DFT results

At the PBEsol+DMFT at 600 K with a fixed double counting, paramagnetic level, MAB phase Mn2AlB2 (Cmmm) (double counting: fixed, kelvin: 600) shows a paramagnet's gap by DMFT of 0.0 eV, a mass enhancement by DMFT of 2.1, an electronic heat capacity coefficient γ by DMFT, per formula unit of 34.2 mJ/(mol K²), a paramagnet's largest lasting local moment along one axis by DMFT of 0.8 μB and a largest instantaneous local moment along one axis by DMFT of 2.04 μB. Experiment gives Mn2AlB2 (Cmmm) a band gap of 0 eV (metallic, no gap).

At the PBEsol+DMFT at 600 K with a fixed double counting, paramagnetic level, Zr2Fe3Be (P63/mmc) (double counting: fixed, kelvin: 600) shows a paramagnet's gap by DMFT of 0.0 eV, a mass enhancement by DMFT of 2.3, an electronic heat capacity coefficient γ by DMFT, per formula unit of 91.5 mJ/(mol K²), a paramagnet's largest lasting local moment along one axis by DMFT of 0.9 μB and a largest instantaneous local moment along one axis by DMFT of 1.99 μB.

According to PBEsol+DMFT at 600 K with a fixed double counting, paramagnetic, HfTiFe$_4$ (F$\bar{4}$3m) (double counting: fixed, kelvin: 600) has a paramagnet's gap by DMFT of 0.0 eV, a mass enhancement by DMFT of 2.0, an electronic heat capacity coefficient γ by DMFT, per formula unit of 63.4 mJ/(mol K²), a paramagnet's largest lasting local moment along one axis by DMFT of 0.9 μB and a largest instantaneous local moment along one axis by DMFT of 2.00 μB.

At the PBEsol+DMFT at 600 K with a fixed double counting, paramagnetic level, CaFe$_4$P$_{12}$ (Im$\bar{3}$) (double counting: fixed, kelvin: 600) shows a paramagnet's gap by DMFT of 0.0 eV, a mass enhancement by DMFT of 1.3, an electronic heat capacity coefficient γ by DMFT, per formula unit of 31.9 mJ/(mol K²), a lasting local moment by DMFT of 0.3 μB and an instantaneous local moment by DMFT of 1.57 μB.

According to PBEsol+DMFT at 600 K with a fixed double counting, paramagnetic, MgMnNiGa (F$\bar{4}$3m) (double counting: fixed, kelvin: 600) has a paramagnet's gap by DMFT of 0.0 eV, a paramagnet's largest lasting local moment along one axis by DMFT of 3.2 μB and a largest instantaneous local moment along one axis by DMFT of 3.35 μB.

According to PBEsol+DMFT at 600 K with a fixed double counting, paramagnetic, beta-TiFeH (Pmma) (double counting: fixed, kelvin: 600) has a paramagnet's gap by DMFT of 0.0 eV, a mass enhancement by DMFT of 1.7, an electronic heat capacity coefficient γ by DMFT, per formula unit of 9.5 mJ/(mol K²), a paramagnet's largest lasting local moment along one axis by DMFT of 0.6 μB and a largest instantaneous local moment along one axis by DMFT of 1.78 μB.

According to PBEsol+DMFT at 600 K, paramagnetic, CuCrF$_6$ (R$\bar{3}$) (double counting: following, kelvin: 600) has a paramagnet's gap by DMFT of 3.6 eV, a paramagnet's largest lasting local moment along one axis by DMFT of 2.9 μB and a largest instantaneous local moment along one axis by DMFT of 3.05 μB.

According to PBEsol+DMFT at 600 K with a fixed double counting, paramagnetic, CaFe$_2$Ni$_3$ (P6/mmm) (double counting: fixed, kelvin: 600) has a paramagnet's gap by DMFT of 0.0 eV, a paramagnet's largest lasting local moment along one axis by DMFT of 2.37 μB and a largest instantaneous local moment along one axis by DMFT of 2.61 μB.